DFT results

With r2SCAN, we obtain for Ca2RuPdH6 [#225] an enthalpy of formation of -0.60 eV per atom.

With HSE06, we obtain for wurtzite CdS [P63mc] (temperature: 300) a κ_ph at 300 K along the most thermally conductive direction, from the BTE at the HSE06 level of 17.76 W/m·K, an average lattice thermal conductivity without isotope scattering at 300 K from the Boltzmann transport equation using HSE06 of 17.54 W/m·K, a 4ph share of the total scattering rate of heat-carrying phonons at 300 K (HSE06 phonon BTE) of 30.3 %, a phonon mean free path at 50% cumulative lattice thermal conductivity at 300 K (BTE, HSE06) of 197.5 nm, a lattice thermal conductivity along the a axis at 300 K from the Boltzmann transport equation with HSE06 of 16.23 W/m·K and a lattice thermal conductivity along the b axis at 300 K from the Boltzmann transport equation with HSE06 of 16.23 W/m·K. As measured, CdS (P63mc) has a thermal conductivity of 14 W/(m K) (greenockite, in the basal plane).

Calculations on CaTc2Ge2 [#12] (spin-restricted) with r2SCAN yield a volume of 18.3 Å3/atom.

Calculations on Hf3GeO8 [#121] with r2SCAN yield a K_0 of 229 GPa.

With r2SCAN, we obtain for VMnFeSi [#216] a volume of 10.9 Å3/atom.

With r2SCAN+D4, we obtain for GeO(SeO3) [Pnma] a lowest optical phonon frequency of 42 cm⁻¹, a max. Gamma-point phonon frequency (incl. LO/TO splitting) of 914 cm⁻¹, a total bandwidth of hyperbolic dispersion of 531 cm⁻¹ and a frequency of the softest polar mode of 184 cm⁻¹.

Calculations on CuBe3AlO5 [#160] (temperature: 300) with r2SCAN yield a lattice thermal conductivity κ_L in the c direction at 300 K from the phonon BTE with the r2SCAN functional of 36.48 W/m·K.

Calculations on CoBe2 [#189] (spin-orbit: if heavy) with r2SCAN yield a logarithmic average phonon frequency ω_log of 23.0 meV and a product λ⟨ω²⟩ of EPC constant and mean square phonon frequency in r2SCAN, with any SOC correction of 376 meV².

Calculations on V2GeC [P63/mmc] with r2SCAN yield a magnetization M of 0.00 Bohr magnetons per atom.

Calculations on trirutile zinc antimonate with HSE06 yield a calculated energy band gap of 2.77 eV. In the lab, it shows a band gap of 3.38 eV (tri-rutile, single crystal, optical absorption).

With r2SCAN, we obtain for LaBiHf2O7 [#9] a K_0 of 119 GPa.

With HSE06, we obtain for CsTmCoS3 [Cmcm] (remark: 4f levels left out) a calculated energy band gap of 2.49 eV.